Computed values

BaZnCl₄ in Pbcn by r²SCAN -> a-axis lattice constant 6.511 Å, cell length b 15.39 Å, unit-cell parameter c 6.872 Å; vs observed: a = 6.49, b = 15.374, c = 6.824 Å (diffraction, on the paper's own axes)
Ge7Si9 in Cm by r²SCAN -> a-axis lattice constant 12.98 Å, cell length b 3.918 Å, unit-cell parameter c 13.55 Å
ordered LaIn₀.₅Ga₀.₅ in Fm3̄m by r²SCAN -> a-axis lattice constant 7.745 Å, crystal density 6.611 g/cc, mean nearest-neighbor separation 3.354 Å, minimum nearest-neighbour distance 3.354 Å
Sr₄Sn₄O₁₁ in Pm, lead on the tin site (PbSn) (5-fold site), doped with 25% lead by HSE06 -> a-axis lattice constant 5.838 Å, cell length b 7.993 Å, unit-cell parameter c 5.892 Å, mean distance between the dopant and its 5 nearest neighbours 2.285 Å, lattice volume change on a per-atom basis 3.995 %
CdHgZn₆Se₈ in P4̄2m, antimony on the zinc site (SbZn) (site 1 of 3), doped with 16.7% antimony by r²SCAN -> a-axis lattice constant 5.797 Å, unit-cell parameter c 12.29 Å, mean distance between the dopant and its 4 nearest neighbours 2.864 Å, lattice volume change on a per-atom basis 6.510 %
Hf₅TiN₆ in P6̄m2, niobium on the hafnium site (NbHf) (site 3 of 3), 1 in every 20 substituted by r²SCAN -> a-axis lattice constant 3.108 Å, unit-cell parameter c 16.14 Å, mean distance between the dopant and its 6 nearest neighbours 2.241 Å, lattice volume change on a per-atom basis -0.394 %
YScZnIn in P4₂/mmc by r²SCAN -> a-axis lattice constant 5.017 Å, unit-cell parameter c 7.221 Å, crystal density 5.739 g/cc, mean nearest-neighbor separation 3.091 Å, mean nearest-neighbour (NN) distance of yttrium for a coordination number of 8 3.091 Å
Ca₂Rh₃NiGa₄ in P4̄m2 by r²SCAN -> a-axis lattice constant 4.147 Å, unit-cell parameter c 10.23 Å